* YCu2GaAl (space group Imm2): r²SCAN V/N 17 Å³ per atom
* Rb2YbBr4 (space group I4/mmm): r2SCAN+rVV10 V/N 38 Å³ per atom
* NaLiMgSi (space group F-43m): r²SCAN V/N 18 Å³ per atom
* Hf2BCl2 (space group R-3m): r2SCAN+rVV10 V/N 19 Å³ per atom
* Hf3Ru2Ag (space group P4/mmm): r²SCAN V/N 18 Å³ per atom
* Pd5Si (space group Cm): r²SCAN V/N 15 Å³ per atom
* Ca3Ni6Pd2Pt (space group R-3m): r²SCAN V/N 16 Å³ per atom
* Ba2Cu2CrF12 (space group P-1): r2SCAN+U V/N 13 Å³ per atom
* Mg2Rh3In (space group Cmmm): r²SCAN V/N 15 Å³ per atom
* Ba4InO (space group Cmcm): r2SCAN+rVV10 V/N 36 Å³ per atom
* AuTlSb (space group Pna21): r2SCAN+rVV10 V/N 26 Å³ per atom
* Zr3MnRu2 (space group P4/mmm): r²SCAN V/N 18 Å³ per atom
* cesium hexafluoroaluminate (space group R-3): r²SCAN V/N 20 Å³ per atom; vs lab value: Cs3AlF6 (Fm-3m): volume 20.26 Å³/atom (diffraction)
* ScMg3Ir8 (space group P3m1): r²SCAN V/N 16 Å³ per atom
* Ba8Pt5 (space group Amm2): r²SCAN V/N 35 Å³ per atom
* Fr2RbAgF6 (space group Fm-3m): r²SCAN V/N 21 Å³ per atom